Within r²SCAN, Pb substituting for Cu in InCu3O2 (space group R-3m) (16.7% Pb) (remark: doubtful) is found to have a density of electronic states g(E) within roughly 0.4 eV on either side of the Fermi level of 0.209 states/eV per atom. Within WC, cubic Fe2 Ge1 O4 (space group Fd-3m, no. 227) is found to have a density of electronic states g(E) within roughly 0.4 eV on either side of the Fermi level of 0.459 states/eV per atom, a near-E_F spin polarization of -98.27 % and a maximum site-projected spin moment of 3.477 μB. In experiments on it, the ordered moment is 4.05 μB (for Fe, 1.8 K, neutron powder diffraction).